DFT results

Q: What does r2SCAN+rVV10 give for LaVS4 in P21/m?
A: The ΔE_f is -1.5 eV per atom.

Q: What does r2SCAN+U give for La8Ti5ReO24 in R-3?
A: The ΔE_f is -3.5 eV per atom.

Task: estimate the r2SCAN+rVV10 result for HfGeAs2 in Pmmn.
Answer: ΔE_f -0.6 eV per atom

Task: estimate the DFT (r2SCAN) result for zircon-type NbBO4.
Answer: ΔE_f -2.8 eV per atom

Task: estimate the DFT (r2SCAN) result for Cs2Cm2O5 in Fmmm.
Answer: ΔE_f -2.3 eV per atom

Q: What does DFT (r2SCAN) give for LuMoO3 in P21/c?
A: The ΔE_f is -2.9 eV per atom.

Task: estimate the DFT (r2SCAN) result for Fe2IrPt2 in I4/mmm.
Answer: ΔE_f -0.3 eV per atom

Q: What does DFT (r2SCAN) give for YCu3O6 in C2/m?
A: The ΔE_f is -1.4 eV per atom.

Q: What does DFT (r2SCAN) give for Zr5O3 in Cmc21?
A: The ΔE_f is -2.2 eV per atom.

Task: estimate the DFT (r2SCAN) result for Zr2NiGe2 in C2/m.
Answer: ΔE_f -0.8 eV per atom

Task: estimate the DFT (r2SCAN) result for Gd3O4 in P-3m1.
Answer: ΔE_f -3.5 eV per atom

Task: estimate the DFT (r2SCAN) result for Sr2YF7 in P21/c.
Answer: ΔE_f -4.3 eV per atom

Task: estimate the DFT (r2SCAN) result for ScGeNbO6 in Pbcn.
Answer: ΔE_f -2.7 eV per atom

Task: estimate the r2SCAN+rVV10 result for GaMoTe2 in C2/m.
Answer: ΔE_f -0.3 eV per atom

Task: estimate the r2SCAN+rVV10 result for Sn3SiO5 in P-6.
Answer: ΔE_f -1.8 eV per atom

Task: estimate the r2SCAN+rVV10 result for Mn2Sc2S5 in Cm.
Answer: ΔE_f -1.7 eV per atom

Task: estimate the DFT (r2SCAN) result for RuNb2O6 in Pbcn.
Answer: ΔE_f -2.4 eV per atom

Q: What does r2SCAN+rVV10 give for InCr2BS6 in Pnma?
A: The ΔE_f is -0.8 eV per atom.

Q: What does r2SCAN+rVV10 give for Cs6GaSb3 in P21/m?
A: The ΔE_f is -0.6 eV per atom.

Task: estimate the r2SCAN+rVV10 result for ZnFeAl2Te6 in P1.
Answer: ΔE_f -0.3 eV per atom

Task: estimate the r2SCAN+rVV10 result for Sb2S3 in P21/m (no spin).
Answer: ΔE_f -0.3 eV per atom
As measured, Sb2S3 (amorphous) has a formation enthalpy of -151 kJ/mol (298 K, orange form).

Task: estimate the r2SCAN+rVV10 result for Sb4Te2S in R-3m.
Answer: ΔE_f -0.1 eV per atom

Task: estimate the DFT (r2SCAN) result for Cs9(CN)2Cl7 in Cm.
Answer: ΔE_f -1.7 eV per atom

Q: What does hybrid DFT (HSE06) give for Ca2SnTcO6 in P21/c?
A: The ΔE_f is -2.3 eV per atom.

Task: estimate the revTPSS result for FeCoB in P4/mbm.
Answer: ΔE_f -0.3 eV per atom

Q: What does DFT (r2SCAN) give for VCr3Al2 in P-3m1?
A: The ΔE_f is -0.2 eV per atom.

Q: What does DFT (r2SCAN) give for SrGa2GeN4 in Ama2?
A: The ΔE_f is -0.6 eV per atom.

Q: What does DFT (r2SCAN) give for Y2Ti2O7 in C2/m?
A: The ΔE_f is -3.6 eV per atom.
Measurements on Y2Ti2O7 (Fd-3m) find a formation enthalpy of -3870 kJ/mol, or -3.65 eV/atom (powder, 298.15 K, oxide melt solution calorimetry).

Q: What does DFT (r2SCAN) give for Ba3V4Ag3 in C2/m (NM calculation)?
A: The ΔE_f is -0.1 eV per atom.

Task: estimate the DFT (r2SCAN) result for Ba9TiTa8O27 in P4/mmm.
Answer: ΔE_f -3.2 eV per atom

Task: estimate the DFT (r2SCAN) result for SrF2 in P63mc.
Answer: ΔE_f -4.1 eV per atom
Experimentally, SrF2 (Fm-3m) has a formation enthalpy of -1213 kJ/mol, or -4.191 eV/atom.

Task: estimate the r2SCAN+U+rVV10 result for BiTi2O5 in C2/m.
Answer: ΔE_f -2.7 eV per atom